Computed values

compound; space group; system; measured; functional; remark; result
Hf3Zr2VN6; P3m1; -; -; PET-OMAD-S (machine-learned potential); -; incompressibility 250 GPa
rhombohedral digadolinium carbide; R3̄m; -3% axial strain in the [0001] direction; -; GGA-PBEsol; -; average transverse strain 0.379 %
trigonal In₃Al₃P₄As₂; P3m1; -; -; DD-r2SCANH; -; calculated lowest direct band-gap energy E_dir 1.989 eV
orthorhombic PbH₃Br; Cmc2₁; under 2.5 GPa; -; rVV10; -; calculated E_g 2.4 eV
Sr2HFBr2; P-4m2; on the lattice of Ba2HFBr2; -; MVS; -; conduction-band effective mass 0.57 m0
cubic Pd₇Hg; Fm3̄m; -; -; r2SCAN meta-GGA; doubtful; electronic DOS in a window of about ±0.2 eV centered on the Fermi energy 1.570 states/eV per atom
monoclinic C₂H₆Se₆; P2₁/c; -1.5% axial strain in the [010] direction; -; HSE06+D3; -; "calculated lowest direct band-gap energy E_dir 1.404 eV; E_strained − E_unstrained 0.119 meV/atom; tension-positive uniaxial stress -0.048 GPa"
rhombohedral Ni₃Ge₄; R3̄m; -; -; r2SCAN meta-GGA; -; average volume per atom 14 Å3/atom
orthorhombic BeSnPAs; I2₁2₁2₁; -; -; HSE06 hybrid DFT; -; conduction-band effective mass 0.30 m0
triclinic C₁₈H₁₀Cl₂O₂S₂; P1̄; under 1.5 GPa; C18H10Cl2O2S2 (P-1): a = 3.861, b = 8.825, c = 11.232 Å (single crystal, 130 K, single-crystal X-ray diffraction, on the paper's own axes); r2SCAN+D3(BJ); -; "lattice parameter a 3.666 Å; b lattice parameter 8.536 Å; lattice constant c 11.02 Å; crystal density 1.904 g/cm³; average nearest-neighbor distance ⟨d_NN⟩ 1.264 Å; d_min(C–first shell) 1.078 Å"
rhombohedral Co₃Pt₂Ni₃; R3m; -; -; GGA-PBEsol; -; "electronic DOS in a window of about ±0.2 eV centered on the Fermi energy 1.131 states/eV per atom; spin polarisation in the vicinity of the Fermi level -69.47 %; maximum site-projected spin moment 1.791 Bohr magnetons"
tetragonal MgSc₂Pb₂; P4/mbm; -; -; GGA-PBEsol; -; ΔE_f -0.3 eV per atom
MnFe; Pm-3m; -; -; GGA-PBEsol; -; average volume per atom 11 Å3/atom
monoclinic NaCrHfTe₄; Cm; spin-restricted; -; r2SCAN meta-GGA; -; energy relative to the FM-initialized state 2134 meV per Cr atom
NbSnPtS6; P3m1; at 4 GPa; -; r2SCAN+rVV10; -; "lattice parameter a 3.498 Å; lattice constant c 16.05 Å; crystal density 5.851 g/cm³; average nearest-neighbor distance ⟨d_NN⟩ 2.460 Å; d_min(S–first shell) 2.369 Å; longest S–neighbour distance in the first coordination sphere 2.521 Å"
Co; P4132; -1.5% biaxial strain in the (110) plane; unstrained Co (phase not stated): ordered moment = 1.71 μB (for Co, spin moment, 3d plus 4s, neutron diffraction); GGA-PBEsol; -; "electronic DOS in a window of about ±0.4 eV centered on the Fermi energy 1.044 states/eV per atom; spin polarisation in the vicinity of the Fermi level -62.38 %; maximum site-projected spin moment 1.705 Bohr magnetons; E_strained − E_unstrained 6.229 meV/atom; mean in-plane normal stress in the tension-positive convention -6.459 GPa"
monoclinic CsKGe₂H₆; Pm; -; -; r2SCAN meta-GGA; -; ΔE_f -0.2 eV per atom
C10H12N2O4; P-1; -; a = 4.954, b = 6.419, c = 8.418 Å (single crystal, 294 K, single-crystal X-ray diffraction, on the paper's own axes); rVV10; -; "lattice parameter a 4.888 Å; b lattice parameter 6.292 Å; lattice constant c 8.046 Å; crystal density 1.542 g/cm³; average nearest-neighbor distance ⟨d_NN⟩ 1.142 Å"
monoclinic Ti₅Ir; C2/m; -; -; r2SCAN meta-GGA; -; ΔE_f -0.4 eV per atom
orthorhombic CsMg₃ZnPAs₂; Pmm2; under biaxial strain of -1.5% in the (010) plane; -; SCAN0; -; "calculated lowest direct band-gap energy E_dir 2.480 eV; median energy of optical transitions 5.733 eV"
orthorhombic MgGeS₃; Pnma; -; -; GW (G0W0@r2SCAN); -; "energy at which optical absorption first reaches 10 per micrometre 1.802 eV; 589 nm reflectivity 38.84 %; RI at 589 nm 3.974; extinction coefficient at 589 nm 1.118; RI at 193 nm 2.588; extinction coefficient at 193 nm 1.992"
L21 TiCo₂Al; -; +1% axial strain in the [001] direction; unstrained TiCo2Al (Fm-3m): saturation moment per atom = 0.185 μB; DFT-LDA; -; net magnetization 0.1 μB/atom
tetragonal YRh₂GaSi; P4/nmm; -; -; MACE-MPA-0 (machine-learned potential); -; minimum optical phonon frequency ω_min at the Γ point (imaginary modes negative) 58.93 cm^-1
PbGe2Cl6; C2/m; -3% uniaxial strain along [100]; -; r2SCAN+rVV10; -; "lattice parameter a 12.58 Å; b lattice parameter 7.789 Å; lattice constant c 6.010 Å; crystal density 3.351 g/cm³; average nearest-neighbor distance ⟨d_NN⟩ 2.397 Å; d_min(Ge–first shell) 2.333 Å"